{"compound": "ordered Ba0.5Sr0.5F", "space_group": "#166", "method": "DFT-r2SCAN", "frequency of the lowest Γ-point optical mode (negative values denote imaginary frequencies) [cm^-1]": 75.00}
{"compound": "Mn6InGaC2", "space_group": "Fm-3m", "method": "DFT-PBEsol", "remark": "without LO-TO splitting", "highest optical phonon frequency at Γ [cm^-1]": 707}
{"compound": "W2Rh", "space_group": "#227", "system": "fixed Cr2Rh cell", "method": "DFT-PBEsol", "mean NN distance [angstrom]": 2.466, "average W-site bond length (6 nearest neighbors) [angstrom]": 2.332}
{"compound": "NbCoSi", "space_group": "#216", "method": "DD-RSH-CAM", "calculated VBM–CBM gap [eV]": 1.28}
{"compound": "Ti2WAl", "space_group": "#123", "method": "DFT-r2SCAN", "remark": "without LO-TO splitting", "highest optical phonon frequency at Γ [cm^-1]": 318}
{"compound": "Ta2Rh", "space_group": "#140", "method": "DFT-r2SCAN", "cell volume per atom [Å3/atom]": 17.0}
{"compound": "Fe5Ni3", "space_group": "R32", "method": "PET-OMat-S (machine-learned potential)", "remark": "without LO-TO splitting", "highest optical phonon frequency at Γ [cm^-1]": 357}
{"compound": "rhombohedral LAO", "space_group": "#167", "system": "+1% [11-20] uniaxial strain", "method": "DFT-r2SCAN", "frequency of the lowest Γ-point optical mode (negative values denote imaginary frequencies) [cm^-1]": 41.65, "average lattice thermal conductivity at 300 K [W/mK]": 10.33, "κL perpendicular to c at 300 K [W/mK]": 10.20, "lattice contribution to the c-axis thermal conductivity at 300 K [W/mK]": 10.59, "mean phonon thermal conductivity κph at 300 K, excluding phonon-isotope scattering [W/mK]": 10.34, "lab value": "unstrained LaAlO3 (R-3c): thermal conductivity = 11.5 W/(m K) (295 K, dc heated bar), thermal conductivity = 0.32 W/(cm K) (single crystal, substrate at superconducting YBCO bolometer operating temperature)"}
{"compound": "ordered CaAs0.25P2.75", "space_group": "#1", "system": "under biaxial strain of +2% in the (100) plane", "method": "MACE-MPA-0 (machine-learned potential)", "strain energy per atom [meV atom⁻¹]": 3.313, "mean in-plane stress (negative in compression) [GPa]": 1.170}
{"compound": "LaIrGe3", "space_group": "#107", "method": "mBEEF", "cell volume per atom [Å3/atom]": 19.5}
{"compound": "HfRhCo4", "space_group": "#216", "method": "DFT (LDA)", "remark": "doubtful: it includes the strain energy of another functional's geometry", "E_f [eV atom⁻¹]": -0.26}
{"compound": "InGaB2N4", "space_group": "I-42m", "method": "PET-OMat-S (machine-learned potential)", "remark": "without LO-TO splitting", "highest optical phonon frequency at Γ [cm^-1]": 895}
{"compound": "K2YBiS4", "space_group": "#10", "system": "+2.25% uniaxial deformation along [100], cell otherwise fixed", "method": "GW (G0W0 from r2SCAN)", "calculated VBM–CBM gap [eV]": 3.28}
{"compound": "Sr3Ti2SnO9", "space_group": "#164", "system": "-1.2% [11-20] uniaxial strain", "method": "evGW@r2SCAN", "calculated smallest direct gap [eV]": 5.559}
{"compound": "ordered BeCdS0.5Te1.5", "space_group": "#25", "system": "fixed Be2Hg2STe3 cell", "method": "DFT-PBEsol", "remark": "without LO-TO splitting", "highest optical phonon frequency at Γ [cm^-1]": 488}
{"compound": "MgAg2SiTe4", "space_group": "#82", "method": "WC", "calculated smallest direct gap [eV]": 0.819}
{"compound": "Nb5Mo", "space_group": "Cmmm", "method": "DFT-PBEsol", "frequency of the lowest Γ-point optical mode (negative values denote imaginary frequencies) [cm^-1]": 120.8}
{"compound": "Ag3NbS2Te2", "space_group": "#5", "method": "DFT-r2SCAN", "E_f [eV atom⁻¹]": -0.36}
{"compound": "Zr2Co2Ag", "space_group": "Immm", "system": "-0.75% biaxial strain in the (001) plane", "method": "DFT-PBEsol", "frequency of the lowest Γ-point optical mode (negative values denote imaginary frequencies) [cm^-1]": 110.1}
{"compound": "Fe7Co", "space_group": "#166", "method": "SevenNet-l3i5 (machine-learned potential)", "remark": "without LO-TO splitting", "highest optical phonon frequency at Γ [cm^-1]": 244}
{"compound": "Y3Si2", "space_group": "#127", "system": "fixed Sc3Si2 cell", "method": "DFT-r2SCAN", "300 K lattice-scattering resistivity in the basal plane [μΩ cm]": 89.95, "e-ph resistivity at 300 K (I ∥ c) [μΩ cm]": 83.98, "λe-ph": 0.622, "electron MFP at 300 K [nm]": 2.259}
{"compound": "B5P3AsSb", "space_group": "#160", "method": "DFT-r2SCAN", "remark": "doubtful: the gap is so narrow that the bands may be inverted", "conduction-band effective mass [m0]": 0.33}
{"compound": "CrB4 (chromium tetraboride)", "space_group": "#71", "system": "-1.6% [100] uniaxial strain", "method": "AM05", "DOS within ~0.2 eV of EF [states/eV per atom]": 0.090}
{"compound": "Sr2IrZn", "space_group": "#160", "method": "DFT-HSE06", "E_f [eV atom⁻¹]": -0.30}